Simulation summary

Compound; Symmetry; Case; Theory; Remark; Result; experiment
NaLiRu2S6; C2; -; DFT-PBEsol; -; volume 18.0 Å^3/atom; -
ZrPd2Cu; I4/mmm; -; MS2; -; "mean density of states in a window of roughly ±0.2 eV centred on E_F 0.392 states/eV per atom; Fermi-surface average of v_F 5.169 10⁵ m/s"; -
C6FI2N3O6; C2; -; DFT (LDA); doubtful: it includes the strain energy of another functional's geometry; formation energy from the elements -0.28 eV atom⁻¹; -
SrRu2Sn2; I4/mmm; -; MACE-MPA-0 (machine-learned potential); -; "elastic stiffness constant C44 35.11 GPa; Hill-averaged Poisson ratio 0.341; polycrystalline longitudinal elastic wave velocity v_l 4.224 km/s; shear sound speed (polycrystalline) 2.076 km/s; θ_D^el 243.7 K"; -
Cu2MgSnS2Se2; C2; -; M06-HF; -; calculated band gap 6.56 eV; -
Te2SbAsCl2; Cm; -; PBEsol+D3(BJ); doubtful: it includes the strain energy of another functional's geometry; formation energy from the elements -0.41 eV atom⁻¹; -
NbWAl2Rh2; Imm2; on the lattice of NbWRu2Rh2; DFT-r2SCAN; -; calculated band gap 0.00 eV; -
Sb2Te3; P-3m1; -; r2SCAN+D3(BJ); -; calculated direct gap E_g,dir 0.435 eV; -
RbIrF6; R-3m; -; DFT-r2SCAN; -; largest on-site spin moment 1.323 μ_B; -
Cd2Zn5S4Se3; R3m; -; PET-MAD-S 1.6 (machine-learned potential); without LO-TO splitting; maximum zone-center phonon frequency (no LO-TO splitting) 341 1/cm; -
Cs2TlRhCl6; Fm-3m; -; DFT-HSE06; -; calculated band gap 3.13 eV; -
ZrZnSnAl; Pmmm; -; DFT-PBEsol; without LO-TO splitting; maximum zone-center phonon frequency (no LO-TO splitting) 303 1/cm; -
SrMoSe3; Pm-3m; -; DFT-HSE06; -; mean density of states in a window of roughly ±0.2 eV centred on E_F 0.550 states/eV per atom; -
TlInF6; R-3; -; HISS; -; volume 17.1 Å^3/atom; -
Be2SnPbAs4; I-4; at 2 GPa; PET-MAD-S 1.6 (machine-learned potential); -; volume 22.2 Å^3/atom; -
alamosite (PbSiO3); -; -; DFT-PBEsol; -; volume 14.9 Å^3/atom; volume 14.93 Å³/atom (diffraction)